## akimotoite (MgSiO3) in R-3
HSE06+D3 results
orientation-averaged shear modulus G: 142 GPa
isotropic Young's modulus: 352 GPa
ν_iso: 0.240
c11: 487 GPa
c12: 161 GPa
c13: 90.3 GPa
expt.: shear modulus = 132 GPa (ilmenite, 298 K, Voigt-Reuss-Hill average), Poisson's ratio = 0.24 (akimotoite), C11 = 472 GPa (ilmenite structure, 298 K), C12 = 153 GPa (single crystal, Brillouin spectroscopy at room conditions), C13 = 70 GPa (ilmenite, single crystal); MgSiO3 (phase not stated): Young's modulus = 90 GPa (ceramic)

## Na3VB6O13 in P212121
DFT (LDA) results
computed E_gap: 3.48 eV

## CdCeCsSe3 in Cmcm
HSE06+D3 results
computed E_gap: 3.17 eV
expt.: band gap = 2.4 eV (orthorhombic)

## monoclinic MoO2 in P21/c
r²SCAN+rVV10 results
V/N: 10.9 Å³ per atom
expt.: volume = 10.96 Å³/atom (diffraction)

## HoMnO3 in P63cm
optB88-vdW results
bulk modulus: 164 GPa

## Ba9SrTi10O30 in P4
RPBE results
formation energy: -2.91 eV atom⁻¹

## pyrite-type OsSe2
optB88-vdW results
formation energy: -0.18 eV atom⁻¹
expt.: formation enthalpy = -28.7 kcal/mol, or -0.415 eV/atom (298 K)

## cubic SiAs2
AM05 results
V/N: 18.1 Å³ per atom
expt.: volume = 18.21 Å³/atom (diffraction)

## Cs2W3O12Te in P6_3
revPBE results
bulk modulus: 36 GPa

## fluorite CeO2
DFT (LDA) results
remark: without LO-TO splitting
ω_max(Γ): 446 1/cm
expt.: highest zone-centre phonon = 462 cm⁻¹ (cubic fluorite, powder, Raman spectroscopy)

## α-As
HSEsol results
remark: it relaxed far from the starting structure
c33: 5.1 GPa
c44: 1.7 GPa
c66: 50.9 GPa
expt.: C33 = 58.7 GPa (trigonal, single crystal, 298 K), C44 = 22.6 GPa (α-As), C66 = 50 GPa (single crystal, ultrasonic pulse echo)

## zinc-blende ZnSe in F-43m, on the r2SCAN structure
AFQMC results
E_coh: 2.88 eV atom⁻¹
expt.: cohesive energy = 2.58 eV per atom (heats of formation)